Computed values

Ta3W2C5 (C2/m, #12) (under biaxial strain of -4.5% in the (001) plane) was studied in PBEsol, where its cell volume per atom equals 10 Å³ per atom.
Within PBEsol, MgLa6Al (P4/mmm, #123) (under uniaxial strain of +3% in the [001] direction) is found to have a cell volume per atom of 31 Å³ per atom.
Si2GeO6 (C2) (+0.8% biaxial strain in the (001) plane) was studied in rigid-ion Morse (force field), where its cell volume per atom equals 14 Å³ per atom.
Within rev-vdW-DF2, PbSi3C2Ge2 (P3m1, #156) is found to have a cell volume per atom of 17 Å³ per atom.
Ti3Pd3GeSi2 (P-62m) (-3.6% biaxial strain in the (0001) plane) was studied in PBEsol, where its cell volume per atom equals 14 Å³ per atom.
When unstrained Cr3Si (Pm-3n) is measured, the volume is 11.81 Å³/atom (diffraction). trichromium silicide (Cr3Si) (Fm-3m, #225) (under biaxial strain of +2% in the (110) plane) was studied in PBE (remark: doubtful), where its cell volume per atom equals 12 Å³ per atom.
K2NiF4-type Sr2ZrO4 was studied in RPBE, where its cell volume per atom equals 16 Å³ per atom.
In experiments on MnS2 (Pa-3), the volume is 18.76 Å³/atom (diffraction). manganese disulfide (MnS2) (Fd-3m, #227) (ferromagnetic configuration) was studied in PBEsol, where its cell volume per atom equals 17 Å³ per atom.
PtNiSi2 (P4mm) (+2% uniaxial strain along [100]) was studied in PET-OMat-S (machine-learned potential), where its cell volume per atom equals 13 Å³ per atom.
Sn3SiC4 (Amm2) (Ima2 order) was studied in PBE, where its cell volume per atom equals 15 Å³ per atom.
GaAl4P3As2 (Imm2, #44) (under biaxial strain of +3% in the (001) plane) was studied in CHGNet 0.3.0 (machine-learned potential), where its cell volume per atom equals 22 Å³ per atom.
Experiment gives Li3As (P63/mmc) a volume of 16.27 Å³/atom (diffraction). Within LDA, lithium arsenide (Li3As) (P63/mmc, #194) is found to have a cell volume per atom of 15 Å³ per atom.
ordered Mg0.5Zn0.5O (Pmc21, #26) (under uniaxial strain of +2% in the [100] direction) was studied in PBEsol, where its cell volume per atom equals 12 Å³ per atom.
Within r2SCAN, Ti4NbN5 (C2/m, #12) is found to have a cell volume per atom of 10 Å³ per atom.
ordered Nb0.75Ta0.25O2 (C222, #21) was studied in r2SCAN, where its cell volume per atom equals 12 Å³ per atom.
Measurements on CsCuCl3 (P6122) find a volume of 26.94 Å³/atom (diffraction). Within PET-OMat-S (machine-learned potential), high-temperature hexagonal cesium copper trichloride is found to have a cell volume per atom of 28 Å³ per atom.